First-principles data

According to r²SCAN+rVV10, Cd2LaTlS4 in #166 has an atomic volume of 27.1 Å3/atom.
At the r²SCAN+rVV10 level, FeSbSe3 in #160 shows an atomic volume of 25.6 Å3/atom.
According to r²SCAN+rVV10, TaKN2 in #33 has a bulk modulus B of 61 GPa.
According to r²SCAN with spin-orbit coupling, half-Heusler PdScSb in #216 has an overall single-axis fraction of the CBM spin texture (r2SCAN) of 33 % and a ΔE_valley (VBM, r2SCAN) of 0.000 meV.
According to r2SCAN, AgLiTe2F10 in #2 has a r2SCAN high-frequency relative permittivity of 2.49.
At the G₀W₀@r²SCAN level, SrO in Cm shows a calculated minimum direct gap minus fundamental gap from G0W0, excluding exciton binding of 0.14 eV.
According to r²SCAN+rVV10, SnRb2Br4 in #64 has a magnetization M of 0.00 μB per atom.
At the PBE level, CuAgO2 in #12 shows an atomic volume of 13.4 Å3/atom. When CuAgO2 (R-3m) is measured, the volume is 12.39 Å³/atom (diffraction).
According to PBE, TaTi2 in #164 has a volumetric mass density of 8.74 g/cc, a cohesive energy of 6.15 eV/atom and an electronic density of states at the Fermi level N(EF) of 1.84 per eV per atom.
According to r2SCAN, Mg3SmLi4 in #63 has an atomic volume of 22.9 Å3/atom.
At the the Hubbard-I limit (on PBEsol, with multiplets scaled to measurement) level, Au2SmGe2 in #11 shows an unoccupied 4f state energy measured from the Fermi energy of 0.63 eV and a valency of the lanthanide ion within Hubbard-I of 3.
At the r²SCAN+rVV10 level, Hf3LuN5 in #8 shows an atomic volume of 13.3 Å3/atom.
At the r2SCAN level, ordered In0.8Ga0.2P in #82 shows a volumetric mass density of 4.63 g/cc, a decomposition energy (negative if stable) of 8 meV per atom and a cohesive energy of 3.34 eV/atom.
According to PBE, Al3PdW6 in #123 has a magnetization M of 0.00 μB per atom.
At the DD-r²SCANH with spin-orbit coupling level, Ga2TeS2 in I41md shows a minimum direct energy gap less the fundamental gap with the dielectric-dependent hybrid DD-r²SCANH of 0.08 eV.
At the HSEsol level, AgGaSiS4 in I-4 shows a calculated E_gap of 3.45 eV.
According to r2SCAN, Pd3CuK2O6 in #166 has an E_form of -0.94 eV/atom.
At the PBEsol+DMFT at 600 K with U = 6.8 eV, paramagnetic level, MoFeY2O7 in #74 (u: 6.8, double counting: following, kelvin: 600) shows a DMFT spectral gap in the paramagnetic state of 0.0 eV, a largest long-lived local moment along one axis in paramagnetic DMFT of 4.5 Bohr magnetons and a largest instantaneous local magnetic moment along one axis from DMFT of 4.59 Bohr magnetons.
According to GW (G₀W₀@r²SCAN), SnRhTa in #216 (start: r²SCAN) has a calculated E_gap of 1.33 eV.
At the a learned potential, which relaxed it where DFT didn't level, Mn4Y2O7 in #2 shows an equilibrium volume predicted by a machine-learned interatomic potential of 12.85 Å3/atom, an E_form (relaxed and evaluated with an ML potential) of -2.694 eV/atom and a MLIP E_hull (MLIP-relaxed structure) of 96 meV per atom.
At the r2SCAN level, Al5PdGd3 in #189 shows an atomic volume of 21.0 Å3/atom.
At the PBE level, germanium dioxide in #217 shows a magnetization M of 0.00 μB per atom.
At the PBEsol, at 300 K with vibrations level, MgKRbF4 in #107 shows an atomic volume at 300 K with phonon contributions (PBEsol) of 15.95 Å3/atom.
At the r²SCAN+U level, Ba2MnTcO6 in R-3m shows a magnetization M of 0.00 μB per atom.